Calculated properties

At the PBEsol level, wurtzite ZnTe ((10-10) plane strained biaxially by +2.4%, remaining dimensions unchanged) shows a calculated smallest direct gap of 0.960 eV. Measurements on ZnTe (P63mc) find a band gap of 2.3 eV (nanostructure, micro-photoluminescence of single nanowires at room temperature).

At the r2SCAN level, Mg5S4Se [C2/m] shows a mass density of 3.003 g/cm3, an average nearest-neighbour interatomic distance of 2.588 Å, a lattice parameter along the a axis of 12.33 Å, a lattice constant b of 3.718 Å, a c-axis lattice parameter of 9.111 Å and a cell angle beta (conventional cell) of 119.5 deg.

According to PBEsol, BaRh2Zn [R-3m] has a basal-plane ρλ of 21.67 10⁻¹⁶ Ω m², a ρλ along the c-axis of 183.4 10⁻¹⁶ Ω m² and a Voigt-Reuss-Hill Poisson ratio ν_VRH of 0.333.

According to r2SCAN+D3(BJ), AsNS2F6 [C2/m] has a lowest optical phonon frequency at Γ (imaginary shown as negative) of 57.78 1/cm.